Computed values

PBE predicts that Pt₅PdGe₂Si (Pm) has a V/N of 15.5 Å^3/atom.

PBE predicts that CoZnOTe (R3m) (-0.5% equibiaxial strain in (0001)) has a V/N of 16.8 Å^3/atom.

MEAM (force field) predicts that PtNi₃ (P2/m) (at 8 GPa) (remark: doubtful: it relaxed to a cell whose proportions differ from the given one's by over 8%) has a V/N of 11.9 Å^3/atom.

PBEsol gives zinc-blende FeN (F4̄3m) (at 12 GPa) (remark: doubtful) a V/N of 8.8 Å^3/atom. As measured, FeN (F-43m) at ambient pressure has a volume of 9.99 Å³/atom (diffraction).

PBE predicts that Sn2Ge2SSe3 (R-3m) has a V/N of 24.7 Å^3/atom.

PBEsol predicts that WMoCo6 (P-6m2) has a V/N of 11.2 Å^3/atom.

SevenNet-l3i5 (machine-learned potential) gives SiO₂ (Fddd) a V/N of 14.0 Å^3/atom. Measurements on SiO2 (P3221) find a volume of 12.56 Å³/atom (298 K, diffraction).

PET-MAD-S 1.6 (machine-learned potential) gives elpasolite K₂NaAlF₆ (-1% equibiaxial strain in (111)) a V/N of 13.0 Å^3/atom. Experiment gives unstrained K2NaAlF6 (Fm-3m) a volume of 13.36 Å³/atom (diffraction).

GFN1-xTB (tight binding) predicts that RuCo₂NiSi₈ (P4/mmm) (remark: doubtful: it relaxed to a cell whose proportions differ from the given one's by over 8%) has a V/N of 14.7 Å^3/atom.

r2SCAN gives ordered Si₀.₁₂₅Ge₀.₈₇₅ (Cm) (+1% equibiaxial strain in (010)) a V/N of 22.8 Å^3/atom.

PBEsol predicts that Y₄InN₅ (R3̄m) has a V/N of 13.9 Å^3/atom.

MACE-MPA-0+D3(BJ) (machine-learned potential) predicts that ordered ScIn₀.₅Al₀.₅O₃ (R3) has a V/N of 11.2 Å^3/atom.

GFN1-xTB (tight binding) predicts that Bi2Te3 (R-3m) (-1.5% biaxial strain in the (0001) plane) has a V/N of 30.0 Å^3/atom. Experimentally, unstrained Bi2Te3 (R-3m) has a volume of 33.87 Å³/atom (diffraction).

PBE predicts that EuZn₂CSe (P3m1) (-2% equibiaxial strain in (0001)) has a V/N of 17.8 Å^3/atom.

PBEsol gives PbSnSbCl (R3m) (-1% equibiaxial strain in (0001)) a V/N of 29.5 Å^3/atom.

LDA gives ordered Ge₁.₅Si₁.₅N₄ (P6̄) a V/N of 11.2 Å^3/atom.

PBEsol gives Cu₂NiSn (Fm3̄m) a V/N of 13.3 Å^3/atom. In experiments on it, the volume is 13.26 Å³/atom (diffraction).

PBEsol predicts that SrAuSi₃ (I4mm) (+2.25% equibiaxial strain in (001)) has a V/N of 19.4 Å^3/atom.

PET-OMat-S (machine-learned potential) predicts that A-Nd₂O₃ (+1% equibiaxial strain in (0001)) has a V/N of 15.8 Å^3/atom. Measurements on unstrained Nd2O3 (P321) find a volume of 15.35 Å³/atom (diffraction).

LDA predicts that YSiGeNbO₈ (I4̄m2) has a V/N of 11.1 Å^3/atom.

PBE+U predicts that CuMnPO₄ (Cmcm) has a V/N of 11.2 Å^3/atom.

PET-OMat-S (machine-learned potential) predicts that GeCuTe₂ (P4/mmm) has a V/N of 23.7 Å^3/atom.

GFN1-xTB (tight binding) gives Mo₃ReS₈ (Imm2) (remark: doubtful: it relaxed to a cell whose proportions differ from the given one's by over 8%) a V/N of 17.7 Å^3/atom.

PBEsol predicts that PbSn (P4/mmm) has a V/N of 30.2 Å^3/atom.

PBE gives SnGeSi (Cm) (+0.8% equibiaxial strain in (100)) a V/N of 26.7 Å^3/atom.

LDA predicts that L12 YAl₃ has a V/N of 18.3 Å^3/atom.

PBE+D3(BJ) predicts that ordered Ta₀.₂₅Nb₀.₇₅Te₂ (P2/m) has a V/N of 25.6 Å^3/atom.

r2SCAN predicts that rutile-type ZrO₂ has a V/N of 12.9 Å^3/atom. As measured, ZrO2 (P21/c) has a volume of 11.73 Å³/atom (298 K, diffraction).

r2SCAN gives LiRh2As (Fm-3m) a V/N of 12.9 Å^3/atom.

PET-MAD-S 1.6 (machine-learned potential) gives SnScSbS₄ (I4̄m2) a V/N of 23.4 Å^3/atom.

PET-OMAD-S (machine-learned potential) predicts that Ga4Se3Te3 (C2) has a V/N of 27.6 Å^3/atom.

MACE-MPA-0 (machine-learned potential) predicts that TaGeC2 (P3m1) (P3m1 order with 38% unlike pairs) has a V/N of 13.1 Å^3/atom.